## monoclinic Mn7S2Cl10 (space group P2/m, no. 10)
r2SCAN+U+rVV10 results
calculated minimum vertical gap between the valence and conduction bands: 2.73 eV

## InSiI5 (space group P2/c)
r2SCAN+rVV10 results
calculated minimum vertical gap between the valence and conduction bands: 1.82 eV

## tetragonal KSrMgF5 (space group P4/nmm, no. 129)
HSE06 results
calculated minimum vertical gap between the valence and conduction bands: 8.55 eV

## monoclinic MgZnSi2P4 (space group Pc, no. 7)
HSE06 results
calculated minimum vertical gap between the valence and conduction bands: 2.38 eV

## S2O3Br3Cl (space group P-1)
r2SCAN+D4 results
calculated minimum vertical gap between the valence and conduction bands: 2.62 eV

## tetragonal KNaSr2Bi2 (space group I-42d, no. 122)
PBE results
calculated minimum vertical gap between the valence and conduction bands: 0.78 eV

## antifluorite Li2Te
HSE06 results
calculated minimum vertical gap between the valence and conduction bands: 3.98 eV

## orthorhombic BaCaGa4O8 (space group Imm2, no. 44)
HSE06 results
calculated minimum vertical gap between the valence and conduction bands: 4.93 eV

## cubic perovskite SrGeO3
r2SCAN results
calculated minimum vertical gap between the valence and conduction bands: 1.71 eV
experiment: smallest direct gap = 3.5 eV (cubic perovskite)

## rhombohedral Ni2MnTeO6 (space group R3, no. 146)
r2SCAN+U results
calculated minimum vertical gap between the valence and conduction bands: 1.75 eV

## monoclinic YPaBr8 (space group Cm, no. 8)
HSE06 results
calculated minimum vertical gap between the valence and conduction bands: 2.55 eV

## Bi2Sn5Te4Se4 (space group P-3m1)
HSE06 results
calculated minimum vertical gap between the valence and conduction bands: 0.22 eV

## CsAlTeS (space group Ima2)
HSEsol results
calculated minimum vertical gap between the valence and conduction bands: 3.62 eV
mass per unit volume: 4.13 g/cm³
energy relative to the most stable decomposition products: 114 meV/atom

## trigonal Ca2ThI6 (space group P3m1, no. 156)
HSE06 results
calculated minimum vertical gap between the valence and conduction bands: 0.99 eV

## tetragonal KLi2BN2 (space group I4/mmm, no. 139)
r2SCAN+rVV10 results
calculated minimum vertical gap between the valence and conduction bands: 4.41 eV

## orthorhombic PdCl2 (space group Immm, no. 71)
HSE06+D3 results
calculated minimum vertical gap between the valence and conduction bands: 2.63 eV
mass per unit volume: 4.24 g/cm³
energy relative to the most stable decomposition products: 24 meV/atom
experiment: PdCl2 (rhombic, Pnnm): density = 4 g/cm³

## trigonal AgAlS2 (space group P3m1, no. 156)
PBE results
calculated minimum vertical gap between the valence and conduction bands: 1.80 eV
experiment: AgAlS2 (chalcopyrite, I-42d): band gap = 3.13 eV

## tetragonal CsAlF4 (space group P4/mmm, no. 123)
HSE06 results
calculated minimum vertical gap between the valence and conduction bands: 9.83 eV
mass per unit volume: 4.28 g/cm³
energy relative to the most stable decomposition products: 14 meV/atom

## orthorhombic Cs2KLaAs2 (space group Ibam, no. 72)
HSE06 results
calculated minimum vertical gap between the valence and conduction bands: 1.74 eV

## cubic NaTl2MoF6 (space group Fm-3m, no. 225)
r2SCAN+U results
calculated minimum vertical gap between the valence and conduction bands: 3.02 eV

## Rb2KYBr6 (space group P21/c)
HSE06 results
calculated minimum vertical gap between the valence and conduction bands: 5.47 eV

## Li4PbS3 (space group R-3m)
HSE06 results
calculated minimum vertical gap between the valence and conduction bands: 2.99 eV

## Rb2Ba2V3F12 (space group R-3m)
r2SCAN+U results
calculated minimum vertical gap between the valence and conduction bands: 3.00 eV

## orthorhombic LaCrOTe2 (space group Pnma, no. 62)
HSE06 results
calculated minimum vertical gap between the valence and conduction bands: 1.32 eV

## LiBaSb (space group P63/mmc)
HSE06 results
calculated minimum vertical gap between the valence and conduction bands: 1.46 eV

## Tl2SrTe4 (space group Cccm)
HSE06 results
calculated minimum vertical gap between the valence and conduction bands: 0.80 eV

## monoclinic K2Ti2O3S2 (space group C2/m, no. 12)
HSE06 results
calculated minimum vertical gap between the valence and conduction bands: 3.18 eV

## NaLaHgF6 (space group P3)
HSE06 results
calculated minimum vertical gap between the valence and conduction bands: 5.64 eV

## rhombohedral Na2LaYS4 (space group R-3m, no. 166)
HSE06 results
calculated minimum vertical gap between the valence and conduction bands: 3.63 eV

## trigonal KSbF6 (space group P312, no. 149)
HSE06 results
calculated minimum vertical gap between the valence and conduction bands: 8.03 eV
mass per unit volume: 2.84 g/cm³
energy relative to the most stable decomposition products: 8 meV/atom
experiment: KSbF6 (cubic, Ia-3): density = 3.457 g/cm³

## Fe3TiO6 (space group Cm)
r2SCAN+U results
calculated minimum vertical gap between the valence and conduction bands: 0.62 eV

## rhombohedral CsSbF6 (space group R-3, no. 148)
PBE0 results
calculated minimum vertical gap between the valence and conduction bands: 8.66 eV
mass per unit volume: 3.85 g/cm³
energy relative to the most stable decomposition products: -103 meV/atom